First-principles data

- VSe$_2$ [R3m], at 4 GPa: PBEsol+DMFT computed energy gap 0.00 eV
- P [P2/m], -0.5% uniaxial strain along [010]: rVV10 total energy per atom referenced to zero strain 0.247 meV/atom, axial stress under uniaxial loading (tensile positive) -0.771 GPa
- Zn2TeSe [Cm]: Stillinger-Weber (force field) bulk modulus 51 GPa
- BaMgC$_2$O$_6$ [R$\bar{3}$]: r²SCAN+D4 lowest optical phonon frequency at Γ (imaginary shown as negative) 59.02 cm⁻¹, mean high-frequency relative permittivity 2.704, mean long-wavelength refractive index 1.644, signed birefringence (n$_ε$ − n$_ω$) -0.175 [observed: BaMgC2O6 (norsethite): refractive index = 1.519 (at 589 nm, along c)]
- FeMn$_4$ [I4/m], at 4 GPa: MS-B86bl density of states within about 0.4 eV of the Fermi energy 0.929 states/eV per atom, largest local magnetic moment (spin contribution) 2.046 μB
- AuTaO$_3$ [R$\bar{3}$c], on the lattice of AgTaO3: SevenNet-l3i5+D3(BJ) (machine-learned potential) lowest optical phonon frequency at Γ (imaginary shown as negative) -46.88 cm⁻¹
- PtPd2Zn [Pmmm]: HISS (remark: doubtful: it relaxed to a cell whose proportions differ from the given one's by over 8%) density of states within about 0.4 eV of the Fermi energy 0.508 states/eV per atom
- KLiGeF$_6$ [P312]: AK13 mean high-frequency relative permittivity 1.748, mean long-wavelength refractive index 1.322, signed birefringence (n$_ε$ − n$_ω$) -0.009
- TiIrRhIn [I-4m2], +0.5% biaxial strain in the (001) plane: DFT-LDA cell volume per atom 15.1 Å³ per atom
- ScIn$_2$AlN$_4$ [R$\bar{3}$m], at 8 GPa: DFT (PBEsol) cell volume per atom 10.8 Å³ per atom
- InPOTeSe$_2$ [P1]: DD-RSH-CAM computed E$_g$ (direct) 2.832 eV
- CsRbGeBrCl$_3$ [Imm2]: DFT (PBEsol) average electron effective mass 0.17 m0
- Sc$_4$S [R$\bar{3}$m], at 1 GPa: MS1 density of states within about 0.2 eV of the Fermi energy 1.236 states/eV per atom
- CaVZnF6 [P312], on the lattice of SrVZnF6: r²SCAN+D3(BJ) net spin moment 0.33 μ_B/atom
- V2NbMo [P4/mmm]: DFT (PBEsol) bulk modulus 210 GPa
- CaAl$_4$As$_4$Se [R3m]: r2SCAN meta-GGA calculated density 3.530 g cm⁻³, avg. NN distance r$_{NN}$ 2.491 Å, unit cell dimension a 4.067 Å, lattice parameter c 51.89 Å, average distance from the Ca site to its 4 nearest neighbors 2.783 Å
- Na2Pd3 [Immm]: HSE06 hybrid DFT E$_{form}$ -0.10 eV atom⁻¹
- rhombohedral Bi$_2$Te$_3$ [R$\bar{3}$m]: rVV10 lowest optical phonon frequency at Γ (imaginary shown as negative) 38.04 cm⁻¹, orientation-averaged phonon thermal conductivity at 300 K 1.446 W m⁻¹ K⁻¹, basal-plane (⊥ c) lattice thermal conductivity at T = 300 K 1.754 W m⁻¹ K⁻¹, orientation-averaged phonon thermal conductivity at 300 K for isotopically pure material 1.455 W m⁻¹ K⁻¹ [observed: thermal conductivity = 1.5 W/(m K) (300 K, lattice part), thermal conductivity = 1.1 W/(m K) (in the basal plane, 295 K, less the electrons' part)]
- BeHg$_3$S$_4$ [I$\bar{4}$2m], -0.5% biaxial strain in the (001) plane: evGW0@r²SCAN computed E$_g$ (direct) 1.377 eV
- ZnSiN$_2$ [P3m1], +1.5% uniaxial strain along [11-20], other dimensions held: r2SCAN meta-GGA total energy per atom referenced to zero strain 2.317 meV/atom, axial stress under uniaxial loading (tensile positive) 4.930 GPa
- CaNiAgSi$_2$ [F222]: HSE06 hybrid DFT cell volume per atom 17.1 Å³ per atom
- HfTaGa [Fmmm]: r2SCAN meta-GGA intrinsic resistivity at 300 K 27.7 μΩ·cm
- Ti3Se [Cmcm]: HSE06 hybrid DFT E$_{form}$ -0.73 eV atom⁻¹
- Ta6PtAg [Pm-3]: DFT (PBEsol) longitudinal acoustic velocity (polycrystalline average) 4.520 km s⁻¹, transverse wave speed c$_T$ in a polycrystalline solid 2.330 km s⁻¹, Debye temperature (elastic) 301.4 K
- Li$_3$MoO$_3$F$_3$ [R3], at 4.5 GPa: DFT (PBEsol) low-frequency dielectric constant 9.1
- Ir2Co4AlGa5 [I4/mmm]: optPBE-vdW net spin moment 0.09 μ_B/atom
- Hg$_2$Mg$_2$Se$_3$Te [P$\bar{4}$m2], -0.8% biaxial strain in the (100) plane: DFT (PBEsol) cell volume per atom 28.6 Å³ per atom
- Zr$_2$PtS$_6$ [P$\bar{3}$m1], +2% uniaxial strain along [1-100]: rVV10 total energy per atom referenced to zero strain 3.521 meV/atom, axial stress under uniaxial loading (tensile positive) 2.597 GPa
- HRhO$_2$ [Pmn2$_1$]: HSE06+D3(BJ) computed energy gap 2.62 eV
- K$_6$OTe$_2$ [P$\bar{3}$m1]: DFT (PBEsol) bulk modulus 18 GPa
- AsFCl2 [Cm], at 6 GPa: r²SCAN+D3(BJ) (remark: without LO-TO splitting) highest Γ-point phonon frequency 537 cm⁻¹
- ilmenite-type MgSiO$_3$, +0.75% uniaxial strain along [1-100]: DFT (PBEsol) cell volume per atom 8.9 Å³ per atom [observed: unstrained MgSiO3 (R-3): volume = 8.75 Å³/atom (diffraction)]